Simulation summary

Task: estimate the SevenNet-l3i5+D3(BJ) (machine-learned potential) result for Gd2O2Se (P-3m1) (ε_[0001] = -0.75%, uniaxial).
Answer: volume per atom 18 Å^3/atom
In experiments on unstrained Gd2O2Se (P-3m1), the volume is 17.81 Å³/atom (diffraction).

Task: estimate the SevenNet-l3i5 (machine-learned potential) result for LaLuO3 (P3m1) (ε_[0001] = +2%, uniaxial).
Answer: volume per atom 15 Å^3/atom

Task: estimate the PET-OMAD-S (machine-learned potential) result for LuO4Ta (I4_1/amd).
Answer: volume per atom 14 Å^3/atom
In experiments on LuO4Ta (P2/c), the volume is 11.92 Å³/atom (diffraction).

Q: What does PBE give for Al4CoNi3 (R-3m) (+3% equibiaxial strain in (0001))?
A: The volume per atom is 13 Å^3/atom.

Task: estimate the MEAM (force field) result for Fe2Mn (P-3m1) (-0.75% equibiaxial strain in (0001)).
Answer: volume per atom 12 Å^3/atom

Q: What does PBEsol give for N6NbTi2W3 (P3m1) (external pressure of 7.5 GPa)?
A: The volume per atom is 10 Å^3/atom.

Task: estimate the PET-MAD-S 1.6 (machine-learned potential) result for Ag5CdSn2 (Pmm2) (ε_[100] = +1%, uniaxial).
Answer: volume per atom 19 Å^3/atom

Q: What does PBE give for MnCoPd3Cu3 (Pmm2)?
A: The volume per atom is 14 Å^3/atom.

Q: What does PBE give for Nb7Co6 (R-3m) (+4.5% biaxial strain in the (0001) plane)?
A: The volume per atom is 15 Å^3/atom.

Q: What does PET-MAD-S 1.6 (machine-learned potential) give for cubic vacancy-ordered double perovskite I6Rb2Sn (+2.4% equibiaxial strain in (001))?
A: The volume per atom is 44 Å^3/atom.
In the lab, unstrained I6Rb2Sn (Fm-3m) shows a volume of 43.36 Å³/atom (diffraction).

Q: What does PBE give for ordered Mg0.5Zn0.5O (Pmn2_1)?
A: The volume per atom is 12 Å^3/atom.

Q: What does PET-MAD-S 1.6 (machine-learned potential) give for Al2B2N3Sb (Amm2) (at 4 GPa) (remark: doubtful: it relaxed to a cell whose proportions differ from the given one's by over 8%)?
A: The volume per atom is 14 Å^3/atom.

Task: estimate the LDA result for SiTa (I-4m2).
Answer: volume per atom 16 Å^3/atom

Q: What does PBEsol give for Cs4S4Se (P-43m) (+4.5% equibiaxial strain in (111))?
A: The volume per atom is 38 Å^3/atom.

Task: estimate the PW91 result for beta-O2Pb (ε_[001] = -2%, uniaxial).
Answer: volume per atom 15 Å^3/atom
Experimentally, unstrained O2Pb (P42/mnm) has a volume of 13.87 Å³/atom (diffraction).

Task: estimate the r²SCAN result for AuClI2 (Cmcm) (external pressure of 1.5 GPa).
Answer: volume per atom 31 Å^3/atom

Q: What does CHGNet 0.3.0 (machine-learned potential) give for Ge2Sn (Imm2) (remark: doubtful: it relaxed to a cell whose proportions differ from the given one's by over 8%)?
A: The volume per atom is 28 Å^3/atom.

Task: estimate the PBEsol result for CoFe5NiPt (P4/mmm) (ε_[010] = -1.6%, uniaxial).
Answer: volume per atom 12 Å^3/atom

Task: estimate the PBE+D3(BJ) result for CuBiSbCl (P3m1) (at 0.5 GPa).
Answer: volume per atom 29 Å^3/atom

Q: What does PBEsol give for ordered In0.5Al0.5N (P-6m2)?
A: The volume per atom is 13 Å^3/atom.

Task: estimate the PBEsol result for ordered Ta0.25Nb0.75S2 (P2/m) (+0.75% equibiaxial strain in (001)).
Answer: volume per atom 19 Å^3/atom

Task: estimate the PBE+U result for Fe2NiF6 (P42/mnm).
Answer: volume per atom 12 Å^3/atom

Task: estimate the PBE+D3(BJ) result for CuAu-ordered In0.5Ga0.5Sb (+0.5% equibiaxial strain in (001)).
Answer: volume per atom 32 Å^3/atom

Task: estimate the PET-OMAD-S (machine-learned potential) result for As3InZn4 (P4/mmm).
Answer: volume per atom 20 Å^3/atom

Q: What does GFN1-xTB (tight binding) give for ordered W0.5Mo0.5S2 (P-3m1) (-2% equibiaxial strain in (0001)) (remark: doubtful: it relaxed to a cell whose proportions differ from the given one's by over 8%)?
A: The volume per atom is 17 Å^3/atom.

Task: estimate the revPBE+D3(BJ) result for cinnabar (HgS) (P3_221).
Answer: volume per atom 23 Å^3/atom
Experimentally, HgS (P3221) has a volume of 23.55 Å³/atom (diffraction).

Task: estimate the LDA result for wurtzite TeZn (external pressure of 6 GPa).
Answer: volume per atom 24 Å^3/atom
Measurements on TeZn (P63mc) at ambient pressure find a volume of 27.59 Å³/atom (diffraction).

Q: What does GFN1-xTB (tight binding) give for ordered Si0.5Ge0.5 (C2/m)?
A: The volume per atom is 23 Å^3/atom.

Task: estimate the PET-MAD-S 1.6 (machine-learned potential) result for ordered Mg0.5Cd0.5C6 (P6/mmm).
Answer: volume per atom 12 Å^3/atom

Task: estimate the PBE result for BrCl3LiNa3 (Imm2).
Answer: volume per atom 29 Å^3/atom

Q: What does ADP (force field) give for hexagonal close-packed Ni?
A: The volume per atom is 11 Å^3/atom.
In the lab, Ni (Fm-3m) shows a volume of 10.94 Å³/atom (diffraction).

Task: estimate the PBE+D3(BJ) result for InGa3S4 (P3m1).
Answer: volume per atom 23 Å^3/atom